DFT results

| Formula | Space group | System | measured | Theory | Theoretical band-gap energy [eV] |
|---|---|---|---|---|---|
| rhombohedral RbCa₂O₆At | R3̄, rhombohedral | - | - | DFT-LDA | 1.3 |
| rhombohedral ScCa₂BiO₆ | R3, rhombohedral | - | - | QSGW | 5.2 |
| tetragonal Y₂ScInN₄ | P4/mmm, tetragonal | - | - | HSE06 hybrid DFT | 0.7 |
| monoclinic LaAlSeS | Pm, monoclinic | - | - | HSE06 hybrid DFT | 1.6 |
| α-mercuric sulfide | - | uniaxially strained by +1.5% along [0001] | unstrained HgS (red HgS, P3121): band gap = 2.1 eV | DD-r²SCANH | 2.4 |
| tetragonal Sr₂CaAl | P4mm, tetragonal | - | - | HISS | 0.0 |
| cubic Sc₆In₂O | Fm3̄m, cubic | - | - | rSCAN | 0.0 |
| InGa2AlAsSb3 | Cm | - | - | DFT-LDA | 0.3 |
| orthorhombic NaBO₂ (sodium metaborate) | Cmc2₁, orthorhombic | uniaxially strained by +3% along [010] | - | HSE06 hybrid DFT | 6.0 |
| Ba2PtAu | Amm2 | - | - | BEEF-vdW | 0.0 |
| RbKAuSb | Ama2 | - | - | TPSS | 1.1 |
| trigonal PbSi₂Ge₃ | P3m1, trigonal | - | - | HSE06 hybrid DFT | 0.0 |
| monoclinic Ir₂SOCl₂ | Pm, monoclinic | - | - | r²SCAN+D3(BJ) | 1.3 |
| monoclinic Pb₄Cd₂Se₃S₃ | C2, monoclinic | - | - | HSE06 hybrid DFT | 1.0 |
| L12 Ni3Ge | Pm-3m | -4.5% biaxial strain in the (111) plane | - | DFT-LDA | 0.0 |
| orthorhombic La₂CdO₂ | Fmmm, orthorhombic | - | - | DFT-LDA | 0.0 |
| cubic KNaTa₂O₆ | Fm3̄m, cubic | (001) biaxial strain, ε = -1.5% | - | DFT (PBEsol) | 2.2 |
| ramsdellite TiO2 | Pnma | +2.4% biaxial strain in the (100) plane | unstrained TiO2 (phase not stated): band gap = 3.1 eV (approximate) | DD-RSH-CAM | 5.1 |
| BaSrHf2O6 | R3 | at 2.5 GPa | - | DD-r²SCANH | 7.3 |
| orthorhombic Au₂HgSiS₂Se₂ | Fmm2, orthorhombic | - | - | HSE06 hybrid DFT | 0.5 |
| monoclinic Sr₄HfPbO₈ | P2/m, monoclinic | - | - | HSE06 hybrid DFT | 3.5 |
| tetragonal La₄Ga₂O | I4/mmm, tetragonal | - | - | DFT (PBEsol) | 0.0 |
| tetragonal Fr₂NbSeI₅ | I4mm, tetragonal | - | - | HSE06 hybrid DFT | 1.5 |
| BaMg3La2 | P4/mmm | - | - | HISS | 0.0 |
| orthorhombic Ta₄C₃Si | Pmm2, orthorhombic | - | - | optB88-vdW | 0.0 |
| cubic SiGe | I2₁3, cubic | - | Si0.5Ge0.5 (alloy, amorphous): optical gap = 1.45 eV (film, hydrogenated a-Si,Ge:H, about 50 at.% Ge, glow discharge, Tauc plot) | HSE06 hybrid DFT | 0.0 |
| PtSe | R3m | +3% biaxial strain in the (0001) plane | - | HSE06 hybrid DFT | 0.0 |
| rhombohedral InCu₂Sn₄ | R3̄m, rhombohedral | (112̄0) biaxial strain, ε = -2% | - | HSE12 | 0.0 |
| alpha-quartz silicon dioxide | - | - | band gap = 9.0 eV (quartz, approximate) | DD-PBE0 | 10.4 |
| CsIO3 | Pmn21 | - | CsIO3 (R3m): band gap = 4.2 eV (powder) | SCAN | 3.5 |
| TiNbNi2Zn2 | P-3m1 | +1% uniaxial strain along [1-100] | - | HSE06 hybrid DFT | 0.0 |
| rhombohedral RbCO₃ | R3̄c, rhombohedral | biaxially strained by -3.6% in the (112̄0) plane, cell otherwise fixed | - | HSE06 hybrid DFT | 0.0 |